WO2Br2 in P4/mmm, No. 123 by DFT (r2SCAN) -> V/N 25.1 A^3/atom
Al6RhRuW4 in P-3m1, No. 164 by DFT (r2SCAN) -> V/N 14.3 A^3/atom
AlW4Mo5 in P4/mmm, No. 123 by EAM (force field) -> V/N 16.0 A^3/atom
Bi2NdO4Cl in P4/mmm, No. 123 by BEEF-vdW -> V/N 18.2 A^3/atom; vs experiment: volume = 17.16 Å³/atom (diffraction)
MnTe in P63/mmc, No. 194 by SevenNet-l3i5 (machine-learned potential) (remark: not the ground state) -> V/N 22.8 A^3/atom; vs experiment: MnTe (Fm-3m): volume = 26.73 Å³/atom (diffraction)
β-MoB in Cmcm, No. 63, (100) in-plane biaxial strain of -0.5% by DFT (r2SCAN) -> V/N 10.2 A^3/atom; vs experiment: unstrained MoB (I41/amd): volume = 10.23 Å³/atom (diffraction)
Zr2SnSrO6 in R3, No. 146, at a pressure of 8 GPa by DFT (r2SCAN) -> V/N 13.5 A^3/atom
CrVO4-type AlPO4 by DFT (PBEsol) -> V/N 9.8 A^3/atom; vs experiment: AlPO4 (P3221): volume = 12.88 Å³/atom (298 K, diffraction)
Zr3HfN4 in C2/m, No. 12, uniaxial strain ε = -1.5% along [100] by DFT (r2SCAN) -> V/N 11.9 A^3/atom
Mo5VTiTa in I4mm, No. 107 by hybrid DFT (HSE06) -> V/N 15.3 A^3/atom
AlCuSe2 in R3m, No. 160 by optB88-vdW -> V/N 22.5 A^3/atom; vs experiment: AlCuSe2 (I-42d): volume = 21.54 Å³/atom (diffraction)
Ni2MnAlC in P4/mmm, No. 123 by DFT (PBEsol) -> V/N 10.3 A^3/atom
Al3Ga2BAs6 in Cm, No. 8, (010) in-plane biaxial strain of -1.2% by DFT (PBEsol) -> V/N 21.0 A^3/atom
CoNiCuAl2 in P3m1, at 9 GPa by EAM (force field) -> V/N 13.7 A^3/atom
CoIn4 in Ibam, No. 72 by PET-OMat-S (machine-learned potential) -> V/N 23.0 A^3/atom
Co2PdFe4 in I4mm, +0.8% biaxial strain in the (110) plane by DFT (r2SCAN) -> V/N 12.2 A^3/atom